First-principles data

When zinc incorporated on the copper sublattice in Fr₂CuF₆ [Fm-3m, No. 225] (1 of 4 replaced) is calculated with r2SCAN+rVV10, the total magnetic moment per cell is 1 μB and the largest atomic spin magnetic moment is 0.507 μB. We ran r²SCAN on Cd substituting for Pd (site 1 of 5) in Pd12CuIn3 [P4/mmm] (1 in 24) and found that its lattice constant a is 4.033 Å, its mean dopant-site bond length (CN = 12) is 2.763 Å and its volume change per atom is 0.838 %. When a film with its surfaces parallel to the (100) planes of LaPdSb₂ (approximately 9 Å thick) is calculated with HSE, the calculated energy band gap is 0.00 eV. When a 2D slab of TiCl₂ (titanium dichloride) [C2/m, No. 12] (2-layer) is calculated with EV93, the calculated Eg (direct) is 0.424 eV. We ran HSE on Se substituting for P (site 2 of 5) in B6P5As [Cm] (1 in 10) and found that its calculated max. energy gap near EF is 1.522 eV and its calculated E_gap (HOMO-LUMO) is 0.000 eV. We ran HSE on lead incorporated on the indium sublattice (site 3 of 3) in ScIn₃Al₄N₈ [P3m1, No. 156] (1 of 9 replaced) and found that its calculated max. energy gap near EF is 1.477 eV and its calculated E_gap (HOMO-LUMO) is 0.000 eV. When orthorhombic perovskite cesium lead chloride is calculated with GGA-PBEsol, the lattice constant a is 7.998 Å, the b-axis length is 11.13 Å and the cell length c is 7.720 Å. When it is measured, a = 7.9, b = 11.25, c = 7.9 Å (295 K, powder XRD, on the paper's own axes). When Ca₂CdAsBi (110) [Cmc2₁, No. 36] (8.6 Å thick film) is calculated with HISS, the calculated Eg (direct) is 0.900 eV. We ran r2SCAN+SOC on a neutral Ag vacancy (site 2 of 3) in PdAu4Ag5 [P4/mmm] (40-atom cell) and found that its electronic DOS in a window of about ±0.4 eV centered on the Fermi energy is 0.326 states/eV per atom. When a neutral carbon interstitial defect in PtCu₃Zn₄ [Pmma, No. 51] (supercell of 32 atoms) is calculated with r2SCAN+SOC, the electronic DOS in a window of about ±0.4 eV centered on the Fermi energy is 0.269 states/eV per atom. When CaPtIn₅ [P4/mmm, No. 123] is calculated with r²SCAN, the lattice constant a is 4.703 Å and the cell length c is 7.516 Å. We ran r2SCAN+D3(BJ) on BaSn₂O₃ (110) [C2/c, No. 15] (15.0 Å thick film) and found that its VBM depth below vacuum is 4.57 eV. When B11 TiAg (101) [P4/nmm, No. 129] (13.5 Å thick film) is calculated with r2SCAN+SOC (remark: doubtful), the electronic DOS in a window of about ±0.2 eV centered on the Fermi energy is 0.692 states/eV per atom. We ran PET-MAD-S 1.6 (machine-learned potential) on rhodium incorporated on the germanium sublattice in Cu₂ZnGeTe₄ [I-42m, No. 121] (1 of 5 replaced) and found that its substitution energy E_sub is 0.78 eV. We ran GGA-PBEsol on Mg₂TiAu₃ (110) [P4/mmm, No. 123] (8.9 Å thick film) and found that its magnetic moment is 0.13 Bohr magnetons per atom. We ran LDA on a neutral copper-site vacancy in Pd₅CuSn₂ [Pbam, No. 55] (supercell of 32 atoms) and found that its electronic DOS in a window of about ±0.4 eV centered on the Fermi energy is 0.345 states/eV per atom. We ran HSEsol on FePdNi₄ [C2/m, No. 12] and found that its calculated energy band gap is 0.00 eV. When a neutral silicon-site vacancy in LaRh₂ZnSi [P4/nmm, No. 129] (vs. pure elements, 30 atoms/cell) is calculated with GGA-PBEsol, the E_f is 3.58 eV. We ran optPBE-vdW on a sheet of NiO2 [P63mc] (1 layer) and found that its electron effective mass m* is 1.04 mₑ. When Ti substituting for Nb (site 3 of 6) in Nb3S5 [P1] (1 in 12) is calculated with PET-MAD-S 1.6 (machine-learned potential), the substitution energy E_sub is -0.37 eV. We ran HSE on YLuO₃ (0001) [R-3, No. 148] (19.8 Å thick film) and found that its mean nearest-neighbour (NN) spacing is 2.178 Å, its slab thickness d between the centres of the outermost atoms is 18.54 Å and its separation of the closest pair of atoms is 2.055 Å. When a (0001) slab of NpCl₃ (neptunium trichloride) [P6₃/m, No. 176] (6.3 Å thick film) is calculated with HSE, the VBM depth below vacuum is 5.74 eV. We ran r²SCAN on Ga₄NPAs₂ [I-42m, No. 121] and found that its lattice constant a is 5.328 Å, its cell length c is 10.56 Å, its density is 5.248 g cm⁻³, its mean nearest-neighbour (NN) spacing is 2.162 Å and its separation of the closest pair of atoms is 2.012 Å. When a film with its surfaces parallel to the (100) planes of Zr₂Nb (approximately 8 Å thick) is calculated with GGA-PBEsol, the electronic DOS in a window of about ±0.2 eV centered on the Fermi energy is 1.404 states/eV per atom. We ran r2SCAN+SOC on LaAu₄ [I4/mmm, No. 139] and found that its average volume per atom is 21.5 Å³ per atom. When perovskite gadolinium chromite is calculated with r²SCAN (remark: not the ground state), the average volume per atom is 11.2 Å³ per atom. As measured, it has a volume of 11.13 Å³/atom (diffraction). We ran r2SCAN+rVV10 on Ta₂NiGe [P2₁/m, No. 11] and found that its heat of formation is -0.36 eV per atom. When a neutral aluminum-site vacancy in Mg₄AlNbO₈ [F-43m, No. 216] (supercell of 56 atoms) is calculated with RS-DDH, the calculated max. energy gap near EF is 2.633 eV, the calculated E_gap (HOMO-LUMO) is 1.975 eV, the total magnetic moment per cell is 3 μB and the largest atomic spin magnetic moment is 0.644 μB. When a neutral aluminum-site vacancy in Ca₂AlGeP [P2₁/m, No. 11] (vs. pure elements, 30 atoms/cell) is calculated with PET-OMat-S (machine-learned potential), the E_f is 1.51 eV. When a neutral molybdenum-site vacancy (site 4 of 4) in Mo₄SSe₅Te₂ [P3m1, No. 156] (vs. pure elements, 36 atoms/cell) is calculated with SCAN+rVV10 (remark: doubtful: it includes the strain energy of another functional's geometry), the E_f is 3.99 eV. We ran HSE on a neutral W vacancy in WNi2 [P6/mmm] (36-atom cell, Ni-rich) (remark: doubtful: it includes the strain energy of another functional's geometry) and found that its E_f is 4.12 eV. When SrAuBi (11-20) [P6₃mc, No. 186] (12.1 Å thick film) is calculated with r²SCAN (remark: doubtful: it includes the strain energy of another functional's geometry), the specific surface energy is 0.64 J/m².